{"compound": "trigonal ordered AuGaSe₁.₇₅Te₀.₂₅", "space_group": "P3m1, trigonal", "system": "keeping the In₄Ga₄Se₇Te lattice", "method": "r²SCAN+D3(BJ)", "average nearest-neighbor distance [Å]": 2.474, "⟨dNN⟩ (Au site, 4-fold coordination) [Å]": 2.449}
{"compound": "tetragonal Co₆SiSb", "space_group": "P4/mmm, tetragonal", "method": "SevenNet-l3i5 (machine-learned potential)", "volume [Å³/atom]": 11.9}
{"compound": "C18H24N2O4", "space_group": "P-1", "method": "AK13", "hole conductivity effective mass (directional harmonic mean) [mₑ]": 2.272}
{"compound": "monoclinic La₄Pd₃Rh", "space_group": "Cm, monoclinic", "system": "Cm atomic arrangement", "method": "r²SCAN", "length of lattice vector a [Å]": 7.932, "b [Å]": 9.209, "unit-cell parameter c [Å]": 5.862, "mass per unit volume [g cm⁻³]": 8.101, "average nearest-neighbor distance [Å]": 2.964}
{"compound": "rhombohedral BeZn₃S₂Se₂", "space_group": "R3m, rhombohedral", "method": "GGA-PBEsol", "lowest optical phonon frequency at Γ (imaginary shown as negative) [cm-1]": 46.00}
{"compound": "orthorhombic Ti₃Ir₂NiIn₂Si", "space_group": "Amm2, orthorhombic", "system": "ordering with Pm symmetry, 55% of pairs unlike", "method": "GGA-PBEsol", "calculated band gap Eg [eV]": 0.00}
{"compound": "tetragonal Co₅Pt₄", "space_group": "I4/mmm, tetragonal", "method": "GGA-PBEsol", "electronic density of states near the Fermi level (within about 0.2 eV) [states/eV per atom]": 1.095, "spin polarization near EF [%]": -50.71, "highest spin magnetic moment among all atomic sites [μ_B]": 1.802}
{"compound": "VSn2PtS8", "space_group": "P2/m", "system": "-1.2% uniaxial strain along [100]", "method": "vdW-DF-cx", "electronic density of states near the Fermi level (within about 0.4 eV) [states/eV per atom]": 0.302, "spin polarization near EF [%]": 57.49, "highest spin magnetic moment among all atomic sites [μ_B]": 1.197}
{"compound": "monoclinic HfSnS₄", "space_group": "C2/m, monoclinic", "method": "LAK", "calculated minimum direct energy gap [eV]": 1.445}
{"compound": "K2ZnCl2Br2", "space_group": "I4/mmm", "method": "r²SCAN", "calculated minimum direct energy gap [eV]": 3.471}
{"compound": "calcite-type FeBO₃", "space_group": "R-3c, rhombohedral", "system": "[0001] axis strained uniaxially by +2%", "method": "r²SCAN", "mean lateral strain ε_lat [%]": -0.403}
{"compound": "rhombohedral ordered Ta₀.₅Nb₀.₅S₂", "space_group": "R3m, rhombohedral", "method": "HSE06+D3(BJ)", "calculated band gap Eg [eV]": 0.00}
{"compound": "tetragonal Mn₂AlGaN", "space_group": "P4/mmm, tetragonal", "method": "RPA@PBEsol", "remark": "doubtful: it includes the strain energy of another functional's geometry", "ΔEf [eV per atom]": -0.16}
{"compound": "tetragonal Zr₃Ru₂Pt", "space_group": "P4/mmm, tetragonal", "method": "MACE-MPA-0 (machine-learned potential)", "lowest optical phonon frequency at Γ (imaginary shown as negative) [cm-1]": 52.98}
{"compound": "Sr3SiSe", "space_group": "Imma", "method": "r²SCAN", "mass per unit volume [g cm⁻³]": 3.313, "average nearest-neighbor distance [Å]": 3.018, "length of lattice vector a [Å]": 7.978, "b [Å]": 12.00, "unit-cell parameter c [Å]": 7.744, "average Sr-site bond length (first coordination sphere) [Å]": 3.112}
{"compound": "tetragonal Sc₂Rh₄PbAl", "space_group": "P4/mmm, tetragonal", "method": "HSEsol", "lowest optical phonon frequency at Γ (imaginary shown as negative) [cm-1]": 111.9}
{"compound": "Ni5S5O3", "space_group": "Cm", "method": "r²SCAN", "length of lattice vector a [Å]": 10.33, "b [Å]": 6.248, "unit-cell parameter c [Å]": 5.310, "mass per unit volume [g cm⁻³]": 4.875, "average nearest-neighbor distance [Å]": 2.020, "conventional unit cell angle β [deg]": 94.30}
{"compound": "rhombohedral KAg₂PCl₆", "space_group": "R3, rhombohedral", "system": "(0001) in-plane biaxial strain of +3%", "method": "GGA-PBEsol", "remark": "doubtful", "hole conductivity effective mass (directional harmonic mean) [mₑ]": 2.620}
{"compound": "monoclinic SnPtS₄", "space_group": "C2/m, monoclinic", "system": "keeping the SnPtSe₄ lattice", "method": "rev-vdW-DF2", "B0 [GPa]": 18}
{"compound": "orthorhombic RbNa₂P", "space_group": "Pmmn, orthorhombic", "method": "SOGGA11-X", "calculated band gap Eg [eV]": 2.13}
{"compound": "tetragonal Zr₂Si", "space_group": "P4/nmm, tetragonal", "method": "GGA-PBEsol", "volume [Å³/atom]": 19.0, "lab value": "Zr2Si (I4/mcm): volume = 19.39 Å³/atom (diffraction)"}
{"compound": "Nb6V", "space_group": "R-3", "system": "-0.75% biaxial strain in the (0001) plane", "method": "GGA-PBEsol", "electronic density of states near the Fermi level (within about 0.2 eV) [states/eV per atom]": 1.472, "elastic strain energy [meV atom⁻¹]": 1.139, "half-trace of the in-plane stress tensor (compression negative) [GPa]": -1.252}
{"compound": "orthorhombic MgCd₂SSe₂", "space_group": "Imm2, orthorhombic", "method": "r²SCAN", "B0 [GPa]": 54}
{"compound": "Cd2HfZrN4", "space_group": "P2/m", "method": "LDA+U", "volume [Å³/atom]": 12.3}